First-principles data

- TiNi2Si3 in R3m: PET-OMat-S (machine-learned potential) elastic constant C44 61.07 GPa, Poisson's ratio (Hill average) 0.298, longitudinal speed of sound in a polycrystal 6.960 km/s, transverse speed of sound in a polycrystal 3.735 km/s, elastic Debye temperature 516.6 K
- beta-indium monoselenide, relaxed from P63/mmc: GW (G0W0 from HSE06) calculated smallest direct gap 1.552 eV; vs experimental value: band gap = 1.34 eV (12 K, photoluminescence)
- PtHfMoS6 in #156: r²SCAN+rVV10 density of states within about 0.2 eV of the Fermi level 0.165 states/eV per atom
- KInO2 in #166: DFT (LDA) lowest optical phonon at the zone centre (negative if imaginary) -125.2 cm⁻¹
- NaSbSe2 in C2/c: DFT-PBEsol shear modulus (Hill average) 16.43 GPa, Young's modulus (Hill average) 40.34 GPa, Poisson's ratio (Hill average) 0.228, longitudinal speed of sound in a polycrystal 3.083 km/s, transverse speed of sound in a polycrystal 1.830 km/s, elastic Debye temperature 204.7 K
- PtNi4 in I4/m, +2.4% biaxial strain in the (001) plane: PBEsol+DMFT largest lasting moment of a d shell in the paramagnet 0.329 μB, largest instantaneous moment of a d shell 1.051 μB, mass enhancement of the quasiparticles 2.056
- BaLa2FeO6 in #148: MACE-MPA-0 (machine-learned potential) bulk modulus 58 GPa
- InAlTe2 in #140, relaxed from I4/mcm: PET-MAD-S 1.6 (machine-learned potential) energy of formation -0.5 eV/atom
- Ti3Pb in #63: r²SCAN+rVV10 energy of formation -0.1 eV/atom
- BaCoSe2O8 in #148, uud state: DFT-PBEsol net moment 0.1 μB/atom
- Fe2CoNiGe8 in Immm, +0.8% biaxial strain in the (010) plane: DFT-r2SCAN net moment 0.1 μB/atom
- Sr3In2O6 in #139, biaxial ε_∥ = -0.75%, (001) plane: DFT-r2SCAN calculated band gap 1.5 eV